Computed values

| formula | symmetry | functional | remark | longitudinal velocity of sound [km/s] | vT [km/s] | characteristic Debye temperature Θ [K] | experiment |
|---|---|---|---|---|---|---|---|
| CrSb2 (chromium diantimonide) | Pnnm, No. 58 | PBE | - | 4.32 | 2.55 | 293 | Debye temperature 281 K (orthorhombic marcasite, single crystal, calorimetric, heat capacity) |
| rock-salt LaN | Fm-3m | PBEsol | - | 5.62 | 3.14 | 397 | Debye temperature 300 K (calorimetric) |
| spinel LiTi2O4 | - | PBE+D3 | - | 7.78 | 4.25 | 641 | Debye temperature 657 K (normal spinel, ceramic, calorimetric, specific heat) |
| hexagonal magnesium diboride | - | SCAN | - | 11.0 | 6.87 | 1037 | Debye temperature 965 K (polycrystal, calorimetric) |
| rock-salt silver chloride | - | r2SCAN | - | 3.32 | 1.22 | 147 | longitudinal speed of sound 3.132 km/s (rock salt, 293 K, Hill average of single-crystal constants, ultrasonic pulse), transverse speed of sound 1.206 km/s (rock salt, 300 K, Hill average of single-crystal constants, ultrasonic pulse), Debye temperature 183 K (298 K, calorimetric, fitted to room-temperature data) |
| rock-salt sodium bromide | Fm-3m, No. 225 | r2SCAN | - | 3.53 | 2.04 | 225 | longitudinal speed of sound 3.33 km/s (NaCl structure, polycrystal, derived from elastic constants and density, VRH average), transverse speed of sound 1.912 km/s (NaCl structure, polycrystal, derived from elastic constants and density, VRH average), Debye temperature 225 K (cubic, single crystal) |
| orthorhombic La4310 | Cmce, No. 64 | LDA | - | 6.21 | 3.14 | 466 | La4Ni3O10 (trilayer Ruddlesden-Popper, monoclinic P21/a, P21/c): Debye temperature 450 K (single crystal, calorimetric, low-temperature heat capacity fit) |
| hexagonal close-packed lutetium | - | PBEsol | - | 3.05 | 1.84 | 200 | longitudinal speed of sound 2.765 km/s (293 K), transverse speed of sound 1.574 km/s (293 K), Debye temperature 166 K (298 K) |
| rutile tin dioxide | - | PBE | - | 6.55 | 3.57 | 496 | longitudinal speed of sound 7.062 km/s (rutile, 298 K, Hill average from single-crystal constants, ultrasonic pulse), transverse speed of sound 3.818 km/s (rutile, 298 K, Hill average from single-crystal constants, ultrasonic pulse), Debye temperature 554.8 K (rutile, 298 K, from elastic constants, Hill average of measured single-crystal constants) |
| YAuGe | P63mc | PBE | - | 4.05 | 2.22 | 265 | Debye temperature 289 K (calorimetric, T^3 term of the low-temperature specific heat) |
| A15 Nb3Ge | Pm-3n | revTPSS | - | 5.70 | 2.84 | 370 | longitudinal speed of sound 5.78 km/s (300 K), transverse speed of sound 2.9 km/s (300 K), Debye temperature 302 K |
| HgCr2Se4 (mercury chromium selenide) | Fd-3m, No. 227 | r²SCAN+D3 | D3 may have made this false | 4.11 | 2.01 | 237 | Debye temperature 540 K (spinel, high temperature range) |
| face-centered cubic platinum | - | revPBE | - | 3.83 | 1.54 | 206 | longitudinal speed of sound 3.96 km/s (298 K), transverse speed of sound 1.72 km/s, Debye temperature 240 K (calorimetric, low-temperature limit) |
| tetradymite-type Sb2Te2Se | - | PBE+D3 | - | 3.33 | 1.97 | 202 | - |
| Mg2Si (magnesium silicide) | Fm-3m, No. 225 | rev-vdW-DF2 | - | 7.61 | 4.79 | 567 | Debye temperature 398 K |
| orpiment (arsenic trisulfide) | - | optB88-vdW | - | 3.30 | 1.94 | 206 | As2S3 (amorphous): longitudinal speed of sound 2.6 km/s (298 K), transverse speed of sound 1.49 km/s (290 K), Debye temperature 165 K (low-temperature limit) |
| C15 ZrZn2 | - | PBEsol | - | 5.20 | 2.94 | 386 | Debye temperature 327 K (cubic Laves, MgCu2 type, calorimetric, low-temperature heat capacity) |
| bcc vanadium | - | r2SCAN | - | 6.05 | 2.14 | 294 | longitudinal speed of sound 6 km/s (polycrystal, 293 K), transverse speed of sound 2.78 km/s (polycrystal, 295 K, ultrasonic interferometry), Debye temperature 380 K (calorimetric, low-temperature limit) |
| zinc-blende indium antimonide | F-43m, No. 216 | vdW-DF3-opt2 | - | 3.43 | 1.87 | 187 | longitudinal speed of sound 3.66 km/s (298 K), transverse speed of sound 1.91 km/s (293 K), Debye temperature 206 K (zinc blende, average value) |
| LuNi2B2C (lutetium nickel borocarbide) | I4/mmm, No. 139 | vdW-DF3-opt2 | - | 5.88 | 2.97 | 447 | Debye temperature 409 K (single crystal, 77 K, from elastic constants, from ultrasonic single-crystal elastic constants) |
| Rh (rhodium) | Fm-3m, No. 225 | r²SCAN+D4 | - | 6.41 | 3.65 | 504 | longitudinal speed of sound 6190 m/s, transverse speed of sound 3470 m/s, Debye temperature 478 K (calorimetric, low-temperature limit) |
| RbBi2 | Fd-3m | RPBE | - | 2.25 | 1.09 | 106 | Debye temperature 127 K (single crystal, calorimetric, low-temperature specific heat) |
| 1T-hafnium ditelluride | - | optB86b-vdW | - | 2.66 | 1.63 | 169 | - |
| LiCa3OsO6 | R-3c, No. 167 | r²SCAN+D3 | - | 6.21 | 3.51 | 508 | - |
| Ba2BiFeS5 | Pnma, No. 62 | revPBE+D3 | - | 3.50 | 2.02 | 223 | - |
| BiCuOSe (bismuth copper oxyselenide) | P4/nmm, No. 129 | optB88-vdW | - | 3.74 | 1.89 | 240 | longitudinal speed of sound 3290 m/s (298 K), transverse speed of sound 1900 m/s (298 K), Debye temperature 243 K (from elastic constants) |
| cubic lead fluoride | - | revPBE+D3 | - | 3.52 | 1.71 | 217 | longitudinal speed of sound 3.431 km/s (fluorite, single crystal, 300 K, Hill average of single-crystal constants, ultrasonic pulse), transverse speed of sound 1.717 km/s (fluorite, single crystal, 300 K, Hill average of single-crystal constants, ultrasonic pulse), Debye temperature 221.2 K (fluorite, single crystal, 300 K, from elastic constants, from Hill average velocities, ultrasonic pulse) |
| hcp yttrium | P6_3/mmc, No. 194 | vdW-DF-cx | - | 3.94 | 2.22 | 232 | longitudinal speed of sound 4280 m/s (α), transverse speed of sound 2420 m/s (α), Debye temperature 250 K (α, from elastic constants, sound velocity) |
| DyCuGe | P6_3mc, No. 186 | optB88-vdW | - | 4.35 | 2.52 | 309 | - |